DFT results

Task: estimate the r²SCAN+rVV10 result for SrTlSCl (space group #160).
Answer: computed min. direct gap 3.13 eV and computed band gap with SOC 2.92 eV

Task: estimate the GW (G0W0 from r²SCAN) result for VGa3O7 (space group #160).
Answer: computed min. direct gap 5.82 eV, QP renormalization factor Z_VBM 0.76, quasiparticle renormalization factor Z at the CBM 0.74, computed band gap with SOC 5.82 eV and computed smallest same-k valence-to-conduction gap with SOC 5.82 eV

Task: estimate the HSE06 hybrid DFT result for lanthanum fluoride sulfide (LaSF) (space group #194).
Answer: computed min. direct gap 4.21 eV and computed band gap with SOC 3.86 eV
As measured, LaSF (P4/nmm) has an optical gap of 2.8 eV (at an unstated temperature). As measured, LaSF (tetragonal, PbFCl type, P4/nmm) has an optical gap of 3.0 eV (diffuse reflectance).

Q: What does r²SCAN+rVV10 give for Cs3RuCl6 (space group C2/m)?
A: The computed min. direct gap is 0.64 eV.

Task: estimate the HSE06 hybrid DFT result for C16H19NO3S (space group #1).
Answer: computed min. direct gap 3.51 eV and computed band gap with SOC 3.45 eV

Q: What does HSE06 hybrid DFT give for NiCuRb2Cl6 (space group #139)?
A: The computed min. direct gap is 2.52 eV.

Task: estimate the HSE06 hybrid DFT result for K2Ca4USi4O16 (space group P-1).
Answer: computed min. direct gap 4.01 eV, computed band gap with SOC 3.90 eV and computed smallest same-k valence-to-conduction gap with SOC 3.90 eV

Q: What does HSE06 hybrid DFT give for PdTb2BaO5 (space group #127) (remark: 4f levels left out)?
A: The computed min. direct gap is 4.06 eV.